First-principles data

formula, space group, case, theory, remark, result, expt.
Cd4Te3Se, P-43m, +3% biaxial strain in the (111) plane, HSE06@PBE, -, calculated band gap 1.09 eV, -
Ba2CoWO6, Fm-3m, under biaxial strain of -1.5% in the (001) plane, PBEsol, -, "density of states within about 0.2 eV of the Fermi level 0.439 states/eV per atom; spin polarisation near the Fermi level -98.63 %; largest spin moment on one atom 2.583 μB; energy relative to the unstrained cell 3.556 meV/atom; mean in-plane stress, positive in tension -3.107 GPa", "Ba2CoWO6 (Fm-3m): ordered moment 2 μB (for Co, at 2 K, by neutron diffraction, on a powder)"
CdZn3O4, Amm2, under biaxial strain of +4.5% in the (001) plane, PBE, -, longest distance from Zn to its first shell of neighbours 2.084 Å; strain normal to the (001) plane -7.317 %, -
FeTe, Cmcm, on the lattice of VTe, rVV10, -, magnetic moment 0.00 μB per atom, -
MnVAsSb, P3m1, at 6 GPa, PBEsol, -, lattice constant a 3.534 Å; lattice constant c 5.955 Å; density 7.802 g/cm³; mean distance to the nearest neighbour 2.470 Å; shortest distance from Sb to its first shell of neighbours 2.570 Å; longest distance from Sb to its first shell of neighbours 2.648 Å, -
InGaSeTe, P-3m1, "ε_biax = +2% in the (0001) plane, all other strains zero", r2SCAN+rVV10, without LO-TO splitting, highest zone-center phonon 248 cm⁻¹, -
CsMgF3, Pm-3m, under biaxial strain of +2.4% in the (001) plane, PBEsol, -, volume 14.9 Å³ per atom, -
Cd6Se5Te, R3, -, PET-OMAD-S (machine-learned potential), -, formation energy -0.53 eV per atom, -
In3GaNAs3, Pmm2, -, PET-OMAD-S (machine-learned potential), -, lowest optical phonon at the zone centre (negative if imaginary) 40.69 cm⁻¹, -
HfTi3, Pmmm, -, AM05, -, formation energy 0.08 eV per atom, -
W2MoC2Si, Amm2, -, PBE, -, volume 12.3 Å³ per atom, -
TiMo2PtS8, P3m1, -, PBE+D3(BJ), -, density of states within about 0.4 eV of the Fermi level 0.324 states/eV per atom, -
Ba2CaWS6, I4/m, "-3% biaxial strain in the (001) plane, other dimensions held", HSE06@PBE, "doubtful: the step to a band edge, which was taken from another method's bands, may not hold here", calculated smallest direct gap 1.170 eV, -
ZnGeSi2O7, C2, -, HSE06, -, calculated band gap 5.65 eV, -
TlGaS2, -, "sheet, +1% biaxial strain in its plane", LDA, -, "energy relative to the unstrained cell 1.413 meV/atom; mean in-plane stress, positive in tension 0.857 N/m", -
TiSiO4, Cmmm, under biaxial strain of +0.75% in the (001) plane, HSEsol, -, calculated band gap 2.58 eV, -
Au3Sn, P-6m2, at 5 GPa, LDA, -, lattice constant a 2.969 Å; lattice constant c 9.374 Å; density 16.47 g/cm³; mean distance to the nearest neighbour 2.872 Å; shortest distance from Sn to its first shell of neighbours 2.967 Å; longest distance from Sn to its first shell of neighbours 2.969 Å, -
AlB2N3, Imm2, [010]–[001] shear strain: +1.5%, PBE, doubtful, hole mass (harmonic mean over directions) 0.758 m_e, -
GaScN2, Cm, -, r2SCAN, -, calculated band gap 2.63 eV, -
K2MgH4, I4/mmm, under biaxial strain of +1.2% in the (001) plane, PBE0@PBE, -, calculated smallest direct gap 5.678 eV, -
Na5Cl3Br2, Immm, -, PET-OMat-S (machine-learned potential), -, lowest optical phonon at the zone centre (negative if imaginary) 60.66 cm⁻¹, -
ZrTa3C4, C2/m, -, r2SCAN, -, lattice constant a 10.10 Å; lattice constant b 4.526 Å; lattice constant c 9.053 Å; density 12.25 g/cm³; mean distance to the nearest neighbour 2.237 Å; β of the conventional cell 116.6 °, -
Sn2ZnO3, Cmm2, -, SevenNet-l3i5+D3(BJ) (machine-learned potential), without LO-TO splitting, highest zone-center phonon 564 cm⁻¹, -
MgCdHg2Te4, Pmm2, under uniaxial strain of +1.5% in the [001] direction, r2SCAN, -, "energy relative to the unstrained cell 0.543 meV/atom; uniaxial stress, positive in tension 0.352 GPa", -